Simulation summary

DFT-HSE06 gives matlockite PbClF a calculated smallest direct gap of 4.59 eV. When it is measured, the band gap is 5.2 eV (single crystal, reflection spectroscopy). DFT-r2SCAN gives Bi2Fe2Al2O9 [Pbam] a volume of 13 Å3/atom. DFT-r2SCAN predicts that Ni2MnIn [I4/mmm] has a density of 8.70 g/cm3, a decomposition energy ΔEd (compound minus competing phases) of 44 meV per atom, a crystal binding energy relative to isolated atoms of 3.95 eV atom⁻¹ and a N(EF) of 0.41 per eV per atom. r2SCAN+U gives FeNbI6 [P-1] (remark: the magnetic order is undecided) a total magnetic moment per atom of 0.4 Bohr magnetons per atom. r2SCAN+U gives tetragonal ZnMn₂Cl₆ [P4₂/mnm, tetragonal] a total magnetic moment per atom of 0.0 Bohr magnetons per atom. r2SCAN+U gives triclinic LiNiMnO₄ [P1̄, triclinic] a total magnetic moment per atom of 0.0 Bohr magnetons per atom. DFT-PBE gives cubic Th₃Pt₃Bi₄ [I4̄3d, cubic] a total magnetic moment per atom of 0.0 Bohr magnetons per atom. r2SCAN+rVV10 predicts that ZrSiSe [P4/nmm] has a total magnetic moment per atom of 0.0 Bohr magnetons per atom. DFT-r2SCAN predicts that LaMn3Ni2 [P6/mmm] (remark: the magnetic order is undecided) has a total magnetic moment per atom of 0.0 Bohr magnetons per atom. DFT-r2SCAN gives hexagonal Mn₄SbTe₃ [P6₃/mmc, hexagonal] a volume of 24 Å3/atom. r2SCAN+rVV10 gives monoclinic LiAuTe₄ [P2/c, monoclinic] a bulk elastic modulus of 26 GPa. DFT-r2SCAN gives hexagonal TaN [P6/mmm, hexagonal] a formation energy per atom of -0.9 eV atom⁻¹. As measured, it has a formation enthalpy of -59 kcal/mol (B35 type, 298 K). DFT-r2SCAN gives cubic NaSrFeH₆ [F4̄3m, cubic] a formation energy per atom of -0.4 eV atom⁻¹. DFT-HSE06 gives orthorhombic SrCu₂O₃ [Cmmm, orthorhombic] a largest local moment of 0.67 μ_B, a magnetic polarization J of 0.00 T and an energy advantage of parallel spin alignment over the best alternative arrangement of -136 meV per magnetic atom. DFT-r2SCAN gives monoclinic KCr₃As₃ [P2₁/m, monoclinic] a volume of 23 Å3/atom. r2SCAN+rVV10 gives tetragonal MgBe₂N₂ [I4/mcm, tetragonal] a volume of 11 Å3/atom. Experimentally, MgBe2N2 (P-3m1) has a volume of 7.70 Å³/atom (diffraction). DFT-r2SCAN gives rhombohedral La₅Mg [R32, rhombohedral] a total magnetic moment per atom of 0.0 Bohr magnetons per atom. DFT-r2SCAN gives AlB2-type MnB2 [P6/mmm] a density of 5.38 g/cm3, a decomposition energy ΔEd (compound minus competing phases) of 3 meV per atom, a crystal binding energy relative to isolated atoms of 5.54 eV atom⁻¹ and a N(EF) of 0.08 per eV per atom. Measurements on it find a density of 5.3 g/cm³. DFT-PBE gives tetragonal MnF₄ [I4/mmm, tetragonal] a density of 2.98 g/cm3, a decomposition energy ΔEd (compound minus competing phases) of 97 meV per atom, a crystal binding energy relative to isolated atoms of 3.87 eV atom⁻¹ and a N(EF) of 0.73 per eV per atom. r2SCAN+rVV10 predicts that orthorhombic RbTlNi₃S₄ [Fmm2, orthorhombic] has a density of 5.16 g/cm3, a decomposition energy ΔEd (compound minus competing phases) of -6 meV per atom and a crystal binding energy relative to isolated atoms of 4.04 eV atom⁻¹. r2SCAN+rVV10 gives Lu2NBr2 [P-3m1] a total magnetic moment per atom of 0.0 Bohr magnetons per atom. r2SCAN+rVV10 predicts that ReO2Cl2 [C2/m] has a volume of 19 Å3/atom. DFT-r2SCAN gives T2-MgAl2C2 [P-3m1] a bulk elastic modulus of 144 GPa. r2SCAN+rVV10 predicts that orthorhombic VSCl [Pmmn, orthorhombic] has a volume of 20 Å3/atom. DFT-PBE gives rhombohedral LiCr₂VO₆ [R3, rhombohedral] a volume of 10 Å3/atom. DFT-r2SCAN gives tetragonal Zr₂Ni₉Ir [P4̄m2, tetragonal] a density of 10.05 g/cm3, a decomposition energy ΔEd (compound minus competing phases) of 0 meV per atom, a crystal binding energy relative to isolated atoms of 5.37 eV atom⁻¹ and a N(EF) of 0.59 per eV per atom. DFT-r2SCAN predicts that hexagonal NaNi₂P [P6₃/mmc, hexagonal] has a bulk elastic modulus of 63 GPa. DFT-PBE predicts that tetragonal CsHgPO₄ [I4̄, tetragonal] has a formation energy per atom of -1.7 eV atom⁻¹. r2SCAN+D4 predicts that LaTeI [Pmmn] (remark: the crystal is unstable) has a ΔE for I(s) release of 1.67 eV atom⁻¹. DFT-PBE gives C54 RuAl₂ a volume of 14 Å3/atom. DFT-r2SCAN gives monoclinic Li₂Mn₂GaTe₅ [C2/m, monoclinic] a density of 4.53 g/cm3, a decomposition energy ΔEd (compound minus competing phases) of 132 meV per atom, a crystal binding energy relative to isolated atoms of 2.96 eV atom⁻¹ and a N(EF) of 0.31 per eV per atom. r2SCAN+U predicts that tetragonal Rb₂MnPtF₆ [I4/mmm, tetragonal] has a calculated smallest direct gap of 2.13 eV.